Simulation summary

FrRbAg2Te2 [P-3m1] | PET-MAD-S 1.6+D3(BJ) (machine-learned potential) | stiffness matrix element C44 10.95 GPa | Hill-averaged Poisson ratio 0.254 | longitudinal sound velocity v_l (polycrystalline) 2.706 km s⁻¹ | S-wave velocity of the polycrystalline material 1.555 km s⁻¹ | Debye temperature (elastic) 155.8 K
Ba2NBr [R-3m] | PET-OMat-S+D3(BJ) (machine-learned potential) | ΔE_f -1.41 eV/atom
ZrSi2 [Cmcm], (001) plane strained biaxially by -1% | r2SCAN+rVV10 | average volume per atom 16.4 Å^3/atom [observed: unstrained ZrSi2 (Cmcm): volume 16.71 Å³/atom (diffraction)]
SbAs3O4F4 [P1] | rev-vdW-DF2 (remark: doubtful: it includes the strain energy of another functional's geometry) | ΔE_f -1.74 eV/atom
chalcopyrite MgSiN2 [I-42d], uniaxial strain ε = +4.5% along [110] | GAM | average volume per atom 10.8 Å^3/atom
YMgNS [R-3m] | HSE06+D3(BJ) | m_e* 0.50 mₑ
TlKHgTe [F-43m] | DFT-r2SCAN | softest optical mode frequency at q = 0 (negative if unstable) 38.14 cm⁻¹
C16 Zr2Ni [I4/mcm] | DFT-HSE06 | average volume per atom 18.3 Å^3/atom [observed: volume 18.47 Å³/atom (diffraction)]
LiSb3O4Br2 [Amm2], in the LiSb3O4Cl2 lattice | DFT-r2SCAN | ⟨d_NN⟩ 2.320 angstrom | mean first-shell distance at the Br site 3.493 angstrom
YAg [P63/mmc] | DFT (LDA) (remark: doubtful: it includes the strain energy of another functional's geometry) | ΔE_f -0.09 eV/atom [observed: YAg (Pm-3m): formation enthalpy -53.6 kJ/mol]
Cd3SSe2 [Cmc21], in the Hg3SSe2 lattice | DFT-PBEsol | ⟨d_NN⟩ 2.581 angstrom | Cd-site bond length averaged over the 4 nearest neighbours 2.619 angstrom
TaW4Ru [Cmm2] | DFT-r2SCAN | ΔE_f 0.01 eV/atom
BiCuOS [P4/nmm] | MACE-MPA-0 (machine-learned potential) (remark: without LO-TO splitting) | highest optical phonon frequency at Γ 405 cm⁻¹
Sn2TiSiO6 [R3] | LAK | calculated lowest direct bandgap 1.671 eV
NaMg3ZnPAs2 [Pmm2] | DFT-r2SCAN | ΔE_f -0.61 eV/atom
Hg2Zn3S2Te3 [R3m] | PET-OMat-S (machine-learned potential) | average volume per atom 28.4 Å^3/atom
AsTe2 [C2/m], shear strain of +4.5% between the [001] and [010] directions | DFT-r2SCAN | E(ε) − E(0) 1.838 meV/atom | shear stress component 0.360 GPa
Ir2AuZn3 [P4/mmm] | DFT-r2SCAN | average volume per atom 14.2 Å^3/atom
Na3ScO3 [Pm-3m] | DFT-HSE06 | ΔE_f -2.14 eV/atom
ZrNbCGe [P-3m1] | DFT-PBEsol | ΔE_f -0.77 eV/atom
Cr3Co6In2Ga [Immm] | SevenNet-0 (machine-learned potential) | maximum zone-centre vibrational frequency of the computational cell 207.5 cm⁻¹ | mixing enthalpy with respect to Fm-3m CrCo2In and Fm-3m CrCo2Ga -10.02 meV/atom
beta-ZrMo2O8, uniaxial strain ε = -1.6% along [010] | B1WC | calculated energy band gap 4.29 eV
CdZnSe2 [P-4m2], +1% biaxial strain in the (001) plane | DFT-r2SCAN | E(ε) − E(0) 0.589 meV/atom | average in-plane stress (tensile positive) 0.545 GPa
Ti3NbRu [R3m] | rev-vdW-DF2 | ΔE_f -0.30 eV/atom